Computed values

| Formula | Symmetry | System | Method | Remark | Result | expt. |
|---|---|---|---|---|---|---|
| LiZrPdIn | P4/nmm | on the lattice of LiZrNiIn | PBEsol | - | DOS within ~0.2 eV of EF 0.514 states/eV per atom | - |
| SnAu2InBi | No. 156 | - | OFR2 | - | theoretical band gap Eg 0.00 eV | - |
| CF2OS | No. 14 | - | HSE06+D3 | - | theoretical Eg (direct) 5.026 eV | - |
| InAl4P4Sb | No. 44 | on the lattice of InAl4P4As | B1WC | - | theoretical Eg (direct) 1.163 eV | - |
| Hf3Ta4TiSi4 | Amm2 | +1% biaxial strain in the (001) plane | r²SCAN-L | - | DOS within ~0.4 eV of EF 0.533 states/eV per atom | - |
| Pt8Al | No. 139 | - | vdW-DF-C09 | - | DOS within ~0.2 eV of EF 0.912 states/eV per atom | - |
| COTe | R3m | +2% uniaxial strain along [11-20] | r²SCAN+D3(BJ) | - | average volume per atom 27.8 Å^3/atom | - |
| WTi3Se8 | No. 187 | on the lattice of WMo3Se8 | HSE06+D3(BJ) | doubtful: the step to a band edge, which was taken from another method's bands, may not hold here | theoretical Eg (direct) 0.973 eV | - |
| FeBi2 | No. 140 | spins parallel | LDA | - | net magnetic moment μ 0.77 μ_B/atom | - |
| C4H4I2HgN2 | No. 15 | - | rVV10 | - | lowest zone-centre optic mode frequency (negative when imaginary) 19.52 cm⁻¹ | - |
| C2H7NS | Cc | at 1.5 GPa | HSE06+D3 | - | average volume per atom 8.7 Å^3/atom | C2H7NS (Cc) at ambient pressure: volume = 9.54 Å³/atom (193 K, diffraction) |
| Mn2Ir3Ge | No. 164 | at 6 GPa | MACE-MPA-0 (machine-learned potential) | - | G_VRH 56.68 GPa; polycrystalline Young's modulus (Hill) 159.2 GPa; c11 422.9 GPa; c12 235.2 GPa; c13 180.4 GPa; c33 450.0 GPa | - |
| RbMg4Sb3 | P4/mmm | +0.5% uniaxial strain along [001] | r²SCAN+D4 | - | hole eff. mass (directional harmonic avg.) 0.558 m0; strain energy per atom 0.081 meV atom⁻¹; axial stress under uniaxial loading (tensile positive) 0.167 GPa | - |
| CrZn3 | No. 139 | no spin | r2SCAN | - | average volume per atom 13.1 Å^3/atom | - |
| monoclinic AlNbO4 | No. 12 | -0.75% uniaxial strain along [010] | HSE06 | - | average volume per atom 11.6 Å^3/atom | - |
| Pd3Co2In2 | C2/m | +3% biaxial strain in the (100) plane | PBEsol+DMFT | - | theoretical band gap Eg 0.00 eV | - |
| PbNi2Br6 | No. 162 | - | optB88-vdW+U | - | hole eff. mass (directional harmonic avg.) 3.102 m0; largest atomic spin magnetic moment 1.636 μB | - |
| C6FI2N3O6 | No. 5 | - | PET-OMat-S+D3(BJ) (machine-learned potential) | - | average volume per atom 15.5 Å^3/atom | - |
| ScAl2GaN4 | No. 65 | - | RPA@r²SCAN | - | heat of formation -1.19 eV atom⁻¹ | - |
| Ni2Pd8Ga | No. 12 | spins alternating (110) planes | r2SCAN | - | DOS within ~0.4 eV of EF 0.879 states/eV per atom; largest atomic spin magnetic moment 1.091 μB | - |
| Ti3S4Te2 | No. 164 | -0.75% biaxial strain in the (0001) plane | r²SCAN+D3(BJ) | - | a-axis length 3.484 angstrom; unit-cell parameter c 18.33 angstrom; density 4.543 g cm⁻³; avg. NN distance rNN 2.487 angstrom; d_min(Ti–first shell) 2.380 angstrom; longest Ti bond length in the first coordination shell 2.440 angstrom | - |
| WMoTe4 | - | sheet | optB86b-vdW | - | DOS within ~0.2 eV of EF 0.159 states/eV per atom | - |
| HfMnAu6 | C2/m | - | PBEsol | - | heat of formation -0.26 eV atom⁻¹ | - |
| AmOCl | No. 129 | +2.25% uniaxial strain along [110] | mBEEF | doubtful | DOS within ~0.2 eV of EF 1.458 states/eV per atom; spin polarisation near the Fermi level 100 % | - |